Compound & Space group & Functional & Remark & Result & measured \\
\hline
sodalite-type Al6Ca4O13 & - & r²SCAN & - & computed minimum direct band gap 4.53 eV & - \\
Cd6SiTe8 & F-43m & HSE06 & - & computed minimum direct band gap 0.86 eV & - \\
ZnMg2Te3 & Cc & r2SCAN+rVV10 & - & computed minimum direct band gap 2.60 eV & - \\
SrLiP & P63/mmc & HSE06 & - & computed minimum direct band gap 2.17 eV; computed SOC-corrected band gap 2.05 eV; density 3.15 g/cm^3; decomposition energy (negative if stable) -65 meV atom⁻¹ & - \\
α-Zn2BaAs2 & Pnma & HSE06 & - & computed minimum direct band gap 0.72 eV; computed SOC-corrected band gap 0.65 eV & Zn2BaAs2 (tetragonal ThCr2Si2-type (beta), I4/mmm): band gap = 0.23 eV (ceramic, four-probe dc conductivity) \\
KLaO2 & R-3m & HSE06 & - & computed minimum direct band gap 5.24 eV; density 4.69 g/cm^3; decomposition energy (negative if stable) -101 meV atom⁻¹ & density = 4.72 g/cm³ (α-NaFeO2 type, X-ray density) \\
GaZnAgTe3 & Cm & HSE06 & - & computed minimum direct band gap 0.93 eV; computed SOC-corrected band gap 0.78 eV & - \\
In5AgTe8 & C2 & HSE06 & - & computed minimum direct band gap 0.89 eV; computed SOC-corrected band gap 0.70 eV & In5AgTe8 (alloy, I-42m): band gap = 0.99 eV (UV-vis absorption) \\
Rb2CuTaTe4 & Fddd & HSE06 & - & computed minimum direct band gap 1.87 eV; computed SOC-corrected band gap 1.50 eV & - \\
CoCaOTe & P63mc & HSE06 & - & computed minimum direct band gap 2.01 eV & - \\
KNa2ErI6 & C2 & HSE06 & 4f levels left out & computed minimum direct band gap 4.50 eV & - \\
Ta3LuO9 & P21/m & HSE06 & - & computed minimum direct band gap 5.14 eV; computed SOC-corrected band gap 4.92 eV; density 9.02 g/cm^3; decomposition energy (negative if stable) 6 meV atom⁻¹ & - \\